Calculated properties

Compound & Symmetry & experiment & Method & Remark & Result \\
\hline
Cl10 Cr3 Rb4 & C2 & - & r²SCAN+U+rVV10 & the magnetic order is undecided & net magnetic moment 0.2 μB per atom \\
arsenic (As) & R$\bar{3}$m & As (rhombohedral, R-3m): density 5780 kg/m³ & r²SCAN & - & density 4.37 g/cm³; energy above competing phases -3 meV/atom; cohesive energy 2.87 eV/atom \\
lithium nickelate (LiNiO$_{2}$) & C2 & LiNiO2 (R-3m): formation enthalpy -593.2 kJ/mol (powder, 298 K, high-temperature oxide melt drop solution calorimetry) & r²SCAN+U & - & formation energy -1.5 eV per atom \\
KLi3S2 & Pmn21 & - & r²SCAN+rVV10 & - & volume 18 Å³ per atom \\
cesium bromate (CsBrO$_{3}$) & R3m & - & r²SCAN & - & net magnetic moment 0.0 μB per atom \\
As2 Cu1 Ni3 Se2 & P$\bar{3}$m1 & - & r²SCAN & - & net magnetic moment 0.0 μB per atom \\
Fe1 Na1 O6 Y2 & P2$_{1}$/c & - & GGA-PBE & - & largest atomic moment 2.21 μB; magnetisation 0.00 T; lead of parallel spins over the best other order -5 meV per magnetic atom \\
Al1 Be2 C1 N1 & Pnma & - & r²SCAN & - & shear modulus 159 GPa; Young's modulus 374 GPa \\